Calculated properties

LiCuO(100) surface [I4/mmm], 8.5 Å thin film by PBE+D3 → WF 5.43 eV
SnCuO₂ [P4mm], sheet, 4-layer slab by PBE+D3(BJ) → cleavage energy Ecl 0.40 J/m²
hexagonal graphite (carbon), sheet, 4-layer slab by LDA → WF 4.73 eV; vs experiment: C (graphene, P63/mmc): work function 4.6 eV (monolayer)
Ti₂GaSeS₂(100) surface [C2], 14.1 Å thin film by PBEsol → WF 5.16 eV
alpha-quartz silicon(IV) oxide(10-10) surface [P3₂21], 7.1 Å thin film by HSE06 (remark: doubtful: the cell's symmetry or starting geometry may have kept it from a lower structure) → theoretical minimum direct energy gap 3.779 eV; vs experiment: bulk SiO2 (P42/mnm): optical gap 8.75 eV (single crystal, 290 K, optical absorption threshold)
HfZrTi2O8 [Pmm2], neutral O vacancy (site 5 of 8), 24-atom cell by HSE06 → theoretical largest energy gap near the Fermi level 2.562 eV, theoretical E_LUMO − E_HOMO 0.000 eV
In₂TeSe [P6₃mc] by r2SCAN+D3(BJ) → average electron effective mass 0.10 mₑ
ZrSSe [P3m1] by PBE+D3(BJ) → lattice constant a 3.686 Å, lattice parameter c 5.885 Å, ρ_calc 4.849 g/cm^3, mean nearest-neighbour (NN) spacing 2.598 Å, mean interlayer d-spacing 5.885 Å
copper monochloride [P4₂/ncm], sheet, 3-layer slab by HSE06 → theoretical bandgap energy 3.78 eV; vs experiment: bulk CuCl (F-43m): band gap 3.4 eV (direct)
AuAg₉InSn [Pm], Li_Ag center (next to 8 Ag, 2 Au and 2 Sn), 1 out of 18 by MACE-MPA-0 (machine-learned potential) (remark: doubtful) → ΔE_sub -0.78 eV
GeTiO4 [Cmmm] by HSE06 → theoretical largest energy gap near the Fermi level 2.851 eV, theoretical E_LUMO − E_HOMO 2.851 eV
zinc telluride, Bi_Te center, 1 out of 16 by PBE+D3(BJ) (remark: doubtful: it includes the strain energy of another functional's geometry) → ΔE_sub 1.91 eV
MgAu₂TiGe₂ [R3m] by PBE0 → theoretical largest energy gap near the Fermi level 1.123 eV, theoretical E_LUMO − E_HOMO 1.123 eV
CsSbO₂(001) surface [C2/c], 9.4 Å thin film by PBEsol → VBM depth below vacuum 4.37 eV
vanadium(II) sulfide(100) surface [Pnma], 8.8 Å thin film by SevenNet-0 (machine-learned potential) → E_surf 0.99 J/m²
β-Ge3N4 [P63/m] by revPBE+D3(BJ) (remark: doubtful: it includes the strain energy of another functional's geometry) → E_f -0.10 eV atom⁻¹; vs experiment: Ge3N4 (phase not stated): formation enthalpy -15.7 kcal/mol (298 K)